Simulation summary

| Formula | Space group | Case | Method | Remark | Result | experiment |
|---|---|---|---|---|---|---|
| SrAg2PbS4 | #121 | - | HSE06 | - | density of states within about 0.2 eV of the Fermi energy 0.465 states/eV per atom | - |
| HgZn7S6Te2 | #156 | +1% equibiaxial strain in (0001) | LDA | - | computed bandgap energy 0.00 eV | - |
| Heusler TiNi2Ga | - | - | N12 | - | density of states within about 0.2 eV of the Fermi energy 0.860 states/eV per atom; mean magnitude of the group velocity on the Fermi surface 2.660 10⁵ m/s | - |
| 2H-SiC | - | - | B1WC | - | computed bandgap energy 3.18 eV | band gap = 3.2 eV (2H) |
| Y3PdZn2 | #164 | - | r2SCAN+SOC | - | density of states within about 0.2 eV of the Fermi energy 0.515 states/eV per atom | - |
| Na2CdSTe | #156 | - | WC | - | directionally averaged hole effective mass (harmonic mean) 0.301 m0 | - |
| Ba3Se2Te | #164 | - | LDA | - | bulk modulus K 41 GPa | - |
| Hg2Ge2P3As | #5 | - | HSE06 | - | formation enthalpy -0.03 eV atom⁻¹ | - |
| Nb2NiSi2 | #71 | - | MACE-MPA-0 (machine-learned potential) | - | bulk modulus K 217 GPa | - |
| L12-ordered Au3Cu | - | - | r2SCAN | - | unit cell dimension a 4.011 Å; ρ 16.84 g/cm3; mean nearest-neighbour distance 2.836 Å; minimum distance from Au to its nearest neighbors 2.836 Å; largest Au–ligand distance in the first coordination shell 2.836 Å | a = 3.965 Å (diffraction) |
| Sr3Ca3SnS8 | R-3m | -1.5% uniaxial strain along [11-20] | r2SCAN | - | computed min. direct gap 1.446 eV | - |
| Au2Al2SeS3 | #8 | same cell size and shape as Au2Ga2SeS3 | HSE06 | - | computed min. direct gap 3.299 eV | - |
| Ag2ZrF6 | #162 | - | r2SCAN | - | ρ 4.938 g/cm3; mean nearest-neighbour distance 2.115 Å; unit cell dimension a 5.583 Å; Ag-site bond length averaged over the 6 nearest neighbours 2.451 Å | - |
| AlB2-type CrB2 | P6/mmm | +0.75% biaxial strain in the (11-20) plane | SOGGA | - | net spin moment 0.17 Bohr magnetons per atom | - |
| Ti2N2O | #139 | same cell size and shape as Zr2N2O | PBEsol | without LO-TO splitting | highest optical phonon frequency at Γ 471 1/cm | - |
| W3Se4Te2 | #164 | - | r2SCAN+rVV10 | - | ρ 9.245 g/cm3; mean nearest-neighbour distance 2.586 Å; unit cell dimension a 3.370 Å; lattice constant c 20.50 Å; W-site bond length averaged over the 6 nearest neighbours 2.609 Å | - |
| TiRhAl4 | Cmmm | - | HISS+SOC | - | average volume per atom 18.1 Å3/atom | - |
| GaB2P3 | #156 | -0.8% equibiaxial strain in (0001) | PBEsol | without LO-TO splitting | highest optical phonon frequency at Γ 748 1/cm | - |
| ZnAl2SnN4 | #82 | - | PBEsol | - | average volume per atom 11.8 Å3/atom | - |
| InGa4P3As2 | #160 | +1.5% uniaxial strain parallel to [11-20] | PBEsol | - | lowest Γ-point phonon frequency excluding acoustic modes (imaginary reported as negative) 42.10 1/cm | - |
| HfZr4Ag | #123 | - | HSE06 | - | density of states within about 0.2 eV of the Fermi energy 0.874 states/eV per atom | - |
| AgCuZnSiSe4 | #82 | - | PBEsol | - | formation enthalpy -0.35 eV atom⁻¹ | - |
| Ti2S | #194 | - | mBEEF | - | formation enthalpy -1.01 eV atom⁻¹ | - |
| W2Si | I4/mcm | - | HSE06 | - | formation enthalpy -0.12 eV atom⁻¹ | - |
| MgCd3SeS3 | R3m | - | r2SCAN+D3(BJ)-ATM | - | ε_s 8.3 | - |
| ordered Al0.75Ga0.25N | #215 | - | r2SCAN | - | average volume per atom 10.7 Å3/atom | - |
| Ta3AlC2 MAX phase | - | +1% uniaxial strain parallel to [0001] | PBEsol | - | average volume per atom 13.1 Å3/atom | unstrained Ta3AlC2 (P63/mmc): volume = 13.18 Å³/atom (293 K, diffraction) |
| YNi3Cu2 | #191 | +1.5% equibiaxial strain in (0001) | r2SCAN | - | relative change in the (0001) interplanar spacing -1.031 % | - |
| WRu2Zn | #123 | - | PET-OMat-S (machine-learned potential) | - | formation enthalpy -0.08 eV atom⁻¹ | - |
| Au2Ag3 | R-3m | on the lattice of Ni2Ag3 | r2SCAN+rVV10 | - | computed bandgap energy 0.00 eV | - |
| Hf3BN2 | Immm | -2.25% biaxial strain in the (001) plane, other dimensions held | r2SCAN+rVV10 | - | density of states within about 0.2 eV of the Fermi energy 0.212 states/eV per atom; strain-induced change in total energy 25.02 meV per atom; average in-plane stress (tensile positive) -15.32 GPa | - |
| CuAgCoBr4 | #82 | -1.5% uniaxial strain parallel to [110] | r2SCAN | - | lowest Γ-point phonon frequency excluding acoustic modes (imaginary reported as negative) 34.34 1/cm | - |